Computed values

formula; space group; system; method; remark; result; observed
pre-perovskite lead titanium oxide; -; -; PBEsol; -; formation enthalpy -2.39 eV atom⁻¹; PbTiO3 (P4mm): formation enthalpy -1191 kJ/mol (single crystal, 298 K, Knudsen effusion mass spectrometry with DSC heat capacities)
orthorhombic LiAuTe; Fddd; uniaxially strained by +1.5% along [010]; PBE; -; "lattice constant a 10.14 Å; unit-cell parameter b 10.95 Å; unit-cell edge length c 11.67 Å; crystal density 6.795 g/cm^3; mean NN distance 2.704 Å; shortest Te–neighbor distance in the first coordination shell 2.605 Å"; -
tetragonal Rb₂CaH₄; I4/mmm; (110) biaxial strain, ε = -1%; r²SCAN; without LO-TO splitting; highest-frequency Γ mode without LO–TO splitting 1186 cm^-1; -
bismuth(III) telluride; -; two-dimensional crystal, under an in-plane biaxial strain of +1%; PBEsol; -; "mean NN distance 3.089 Å; thickness excluding van der Waals radii 7.426 Å; shortest Te–neighbor distance in the first coordination shell 3.052 Å; longest Te bond length in the first coordination shell 3.237 Å"; -
trigonal IrCu₂; P3̄m1; -; PBEsol; -; DOS within ~0.2 eV of EF 0.693 states/eV per atom; -
hexagonal ZrVS₄; P6̄m2; in the unit cell of ZrMoS₄; vdW-DF; -; largest single-site spin moment (m_max) 1.117 μ_B; -
tetragonal GaAlP₂; P4̄m2; -; PET-OMAD-S (machine-learned potential); -; volume per atom 20.3 Å³ per atom; -
rock-salt SnTe; Fm-3m; -; LDA; -; volume per atom 30.8 Å³ per atom; volume 31.55 Å³/atom (diffraction)
tetragonal ThCu₂Sn₂; P4/nmm; (001) biaxial strain, ε = -2%; PBEsol; -; volume per atom 19.9 Å³ per atom; -
trigonal Sc₃In₂BN₆; P3m1; -; PBEsol; -; formation enthalpy -0.71 eV atom⁻¹; -
tetragonal ZrCuSiAs; P4/nmm; +2% (001) biaxial strain, out-of-plane dimension fixed; r²SCAN; -; "mean NN distance 2.624 Å; shortest Cu–neighbor distance in the first coordination shell 2.522 Å; longest Cu bond length in the first coordination shell 2.633 Å"; -
cubic CaSbO₃; Pm3̄m; -; SevenNet-l3i5 (machine-learned potential); -; formation enthalpy -1.81 eV atom⁻¹; -
trigonal AuSbSe₂; P3m1; -; SCAN; doubtful; DOS within ~0.2 eV of EF 0.019 states/eV per atom; -
rhombohedral Li₈HfO₆; R3̄; -; PBEsol; -; calculated smallest valence-to-conduction band gap at the same k-point 5.671 eV; -
orthorhombic GdIrGe; Pnma; -; PBE+U; -; magnetization M 0.00 Bohr magnetons per atom; -
GeSb₂Se₄; -; two-dimensional crystal, under an in-plane biaxial strain of -2%; rev-vdW-DF2; -; calculated smallest valence-to-conduction band gap at the same k-point 0.528 eV; -